When Sr4Ca11AgO16 in I4/mmm is calculated with DFT (r2SCAN), the shear modulus μ is 54 GPa and the Young modulus is 139 GPa.

We ran DFT (r2SCAN) on TiMoN2 in P-6m2 and found that its shear modulus μ is 175 GPa and its Young modulus is 445 GPa.

When NpNbO4 in C2/c is calculated with DFT (r2SCAN), the shear modulus μ is 58 GPa and the Young modulus is 152 GPa.

When Ca2Cu4GaSi3 in P4mm is calculated with DFT (r2SCAN), the shear modulus μ is 50 GPa and the Young modulus is 128 GPa.

When Mn3Al2Ge in C2/m is calculated with DFT (r2SCAN), the shear modulus μ is 78 GPa and the Young modulus is 188 GPa.

When HfZr4N4 in I4/m is calculated with r²SCAN+rVV10, the shear modulus μ is 125 GPa and the Young modulus is 318 GPa.

We ran DFT (r2SCAN) on Fe8Al2Si in C2/m and found that its shear modulus μ is 55 GPa and its Young modulus is 147 GPa.

We ran DFT (r2SCAN) on YZrF7 in P2_1 and found that its shear modulus μ is 32 GPa and its Young modulus is 79 GPa.

When Li4MgSi in P6/mmm is calculated with DFT (r2SCAN), the shear modulus μ is 34 GPa and the Young modulus is 76 GPa.

We ran r²SCAN+U on SrLaFeO4 in I4mm and found that its shear modulus μ is 77 GPa and its Young modulus is 198 GPa.

We ran DFT (r2SCAN) on K3BaNb4O12 in Im-3m and found that its shear modulus μ is 121 GPa and its Young modulus is 301 GPa.

We ran DFT (r2SCAN) on Dy5Cd in Cmmm and found that its shear modulus μ is 24 GPa and its Young modulus is 62 GPa.

When CuGe2P3 in Cc is calculated with DFT (r2SCAN), the shear modulus μ is 59 GPa and the Young modulus is 146 GPa.

We ran r²SCAN+U on KCuO in I4/mmm and found that its shear modulus μ is 15 GPa and its Young modulus is 40 GPa.

When Cs2KGaF6 in Fm-3m is calculated with r²SCAN+rVV10, the shear modulus μ is 22 GPa and the Young modulus is 57 GPa.

When KCaP in P4/nmm is calculated with DFT (r2SCAN), the shear modulus μ is 12 GPa and the Young modulus is 32 GPa.

When SnP2S6 in R3 is calculated with r²SCAN+rVV10, the shear modulus μ is 17 GPa and the Young modulus is 42 GPa.

When La2PbHO in P4/nmm is calculated with r²SCAN+rVV10, the shear modulus μ is 25 GPa and the Young modulus is 66 GPa.

When SrAuGa in Imm2 is calculated with r²SCAN+rVV10, the shear modulus μ is 24 GPa and the Young modulus is 63 GPa.

When Ba3Al2P4 in C2/c is calculated with r²SCAN+rVV10, the shear modulus μ is 23 GPa and the Young modulus is 59 GPa.

We ran DFT (r2SCAN) on Cs2AgVS4 in Fddd and found that its shear modulus μ is 7 GPa and its Young modulus is 19 GPa.

When Nb2IrAl3 in P6_3/mmc is calculated with DFT (r2SCAN), the shear modulus μ is 108 GPa and the Young modulus is 271 GPa.

We ran r²SCAN+rVV10 on SiAs4Te8 in F-43m and found that its shear modulus μ is 9 GPa and its Young modulus is 26 GPa.

We ran DFT (r2SCAN) on Pt7Ge in Fm-3m and found that its shear modulus μ is 46 GPa and its Young modulus is 129 GPa.

When BaCu4Al8 in I4/mmm is calculated with r²SCAN+rVV10, the shear modulus μ is 67 GPa and the Young modulus is 163 GPa.

We ran DFT (r2SCAN) on ThAsS in P4/nmm and found that its shear modulus μ is 53 GPa and its Young modulus is 136 GPa.

When Pb2Ti3O8 in C2/m is calculated with r²SCAN+rVV10, the shear modulus μ is 41 GPa and the Young modulus is 107 GPa.

We ran DFT (r2SCAN) on Sc5Ga2O2 in Imma and found that its shear modulus μ is 47 GPa and its Young modulus is 121 GPa.

We ran DFT (r2SCAN) on Li3Cd3Sn in R-3m and found that its shear modulus μ is 25 GPa and its Young modulus is 63 GPa.

We ran DFT (r2SCAN) on Sc5Rh2 in P6_3/mmc and found that its shear modulus μ is 19 GPa and its Young modulus is 54 GPa.

We ran DFT (r2SCAN) on Zr5Sb3N in P6_3/mcm and found that its shear modulus μ is 66 GPa and its Young modulus is 169 GPa.

When δ′-NbN in P6_3/mmc is calculated with DFT (r2SCAN), the shear modulus μ is 212 GPa and the Young modulus is 525 GPa. In experiments on NbN (hexagonal epsilon, P63/mmc), the Young's modulus is 510 GPa (ceramic, 300 K, ultrasonic measurements). In experiments on NbN (phase not stated), the shear modulus is 156 GPa (isotropic average).